orthorhombic FeNi3B2 in Fmm2, no. 42, (100)-plane biaxial strain: +0.75% by PBE => magnetic moment per atom 0.36 μB/atom
tetragonal Pt3Ni3GeSi2 in I-4m2, no. 119, (001)-plane biaxial strain: +0.75% by PBE => volume per atom 14.9 Å³ per atom
tetragonal InGaAl2N4 in P-42m, no. 111 by HSE06 => calculated minimum vertical band gap 2.961 eV
2H-aluminum phosphide, under 2 GPa pressure by B3PW91 => calculated band-gap energy 3.28 eV [lab value: AlP (F-43m) at ambient pressure: band gap 2.45 eV (300 K, indirect absorption edge)]
9R Li in R-3m by r2SCAN => mean density of states in a window of roughly ±0.2 eV centred on E_F 0.460 states/eV per atom, average band velocity magnitude at E_F 8.349 10⁵ m/s
tetragonal Ca2ZrSnO6 in P4/mmm, no. 123 by SCAN (remark: doubtful) => m_h* (harmonic average over directions) 1.422 m_0
half-Heusler ScPdSb by r2SCAN => isotropic shear modulus μ (Hill approximation) 50.36 GPa, Young's modulus E in the Hill approximation 130.8 GPa, c11 160.0 GPa, c12 82.39 GPa, c44 59.95 GPa
CuAl2-type Zr2Ni by PBE => mean density of states in a window of roughly ±0.2 eV centred on E_F 1.092 states/eV per atom